First-principles data

| formula | symmetry | case | experimental value | method | remark | result |
|---|---|---|---|---|---|---|
| Pd₃S | #63 | - | Pd3S (Ama2): density 9.58 g/cm³ (single crystal) | r²SCAN | - | ρ_calc 9.24 g/cm3; energy above the lowest-energy combination of other phases -5 meV/atom; energy of cohesion 4.08 eV/atom; electronic density of states at the Fermi level N(E_F) 0.25 per eV per atom |
| Sr₄Sb₂O | #122 | - | - | r²SCAN | - | formation energy -1.63 eV/atom |
| Ga₅Rb₃As₁₄ | #195 | - | - | r²SCAN+rVV10 | - | ρ_calc 4.99 g/cm3; energy above the lowest-energy combination of other phases 191 meV/atom; energy of cohesion 2.97 eV/atom |
| Ga2S3 | Imm2 | - | Ga2S3 (Cc): volume 21.34 Å³/atom (294 K, diffraction) | r²SCAN+rVV10 | - | V/N 30.1 Å^3/atom |
| AgO | #14 | - | band gap 0.7 eV (monoclinic) | HSE | - | calculated smallest direct gap 1.09 eV; calculated band gap with SOC 0.85 eV |
| marcasite-type RuN₂ | - | - | - | r²SCAN | - | shear modulus μ 180 GPa; Young's modulus 453 GPa |
| NiHfP | #62 | - | - | r²SCAN | - | ρ_calc 10.84 g/cm3; energy above the lowest-energy combination of other phases 47 meV/atom; energy of cohesion 5.91 eV/atom; electronic density of states at the Fermi level N(E_F) 0.44 per eV per atom |
| In₁₅AuLa₁₆O₄₈ | #2 | - | - | r²SCANh | - | calculated E_gap 2.40 eV |
| CaTe₂ | #58 | - | - | r²SCAN+rVV10 | - | net spin moment 0.00 μ_B/atom |
| Sc₂CsSbTe₂ | #164 | - | - | r²SCAN | - | ρ_calc 5.13 g/cm3; energy of cohesion 3.98 eV/atom |
| NiLa₆Ca₆Ge₁₁ | #11 | (001) slab | - | r²SCAN | - | work function φ 2.26 eV |
| Co₂KGe₂ | #139 | - | - | r²SCAN | - | net spin moment 0.00 μ_B/atom |
| ZnGeO₃ ilmenite | - | - | - | r²SCAN | - | V/N 9.9 Å^3/atom |
| MoSi₂N₄ | #160 | - | - | r²SCAN+rVV10 | - | energy above the lowest-energy combination of other phases -58 meV/atom; energy of cohesion 6.12 eV/atom |
| Na2Ni3Ge5 | Ibam | - | - | r²SCAN+rVV10 | - | K_0 89 GPa |
| In₇GdSe₁₉S | #4 | - | - | r²SCAN+rVV10 | the magnetic order is undecided | maximum local moment m_max 6.95 μ_B; μ_0M 0.10 T; energy of the lowest non-ferromagnetic order relative to the ferromagnetic state 0.0 meV per magnetic atom |
| cubic ZrBaO₃ | #221 | ion: H, by: interstitial, directions: 1 | - | a search for hops corrected in HSE06 (with a learned potential, which alone relaxed some or all structures) | - | E_m (H_i, lowest-barrier path, HSE06) 0.38 eV |
| Mo₂GeC | #166 | - | - | r²SCAN | - | net spin moment 0.00 μ_B/atom |
| VSb₂I₂ | #166 | - | - | r²SCAN+rVV10 | the magnetic order is undecided | net spin moment 0.60 μ_B/atom |
| L12 Ni₃Si | - | neutral missing nickel atom | - | r²SCAN with the RPA's correction | - | Ni vacancy formation energy with RPA correction 1.45 eV |
| RhCoGe₂ | #11 | - | - | r²SCAN | - | net spin moment 0.00 μ_B/atom |
| TaCeC₂ | #62 | - | - | r²SCAN | - | formation energy -0.55 eV/atom |
| InCuPt₂ | #123 | - | - | r²SCAN | - | net spin moment 0.00 μ_B/atom |
| SnInNb₂Ti₂B₆ | #156 | - | - | r²SCAN | - | formation energy -0.76 eV/atom |
| Ge₂Se₃S | #142 | - | - | HSE | - | calculated E_gap 2.29 eV |
| Sr8Al12SnO24 | Pm-3m | (110) surface | - | r²SCAN | may be polar | surface energy 1.08 J m⁻² |
| Dy₂O₂I | #164 | - | - | r²SCAN+rVV10 | - | K_0 80 GPa |
| GaNi₃Y₂ | #166 | - | - | r²SCAN | - | formation energy -0.46 eV/atom |
| WTaHf₃Si₃N | #162 | (213̄1) slab | - | GGA-PBEsol | - | surface energy 2.64 J m⁻² |
| NaAgMgGeO4 | Pc | - | - | r²SCAN | - | K_0 88 GPa |
| Y₂C₃N₆ | #12 | - | - | HSE | - | formation energy -0.82 eV/atom |
| KCsSi₂ | #15 | - | - | r²SCAN+rVV10 | - | V/N 35.0 Å^3/atom |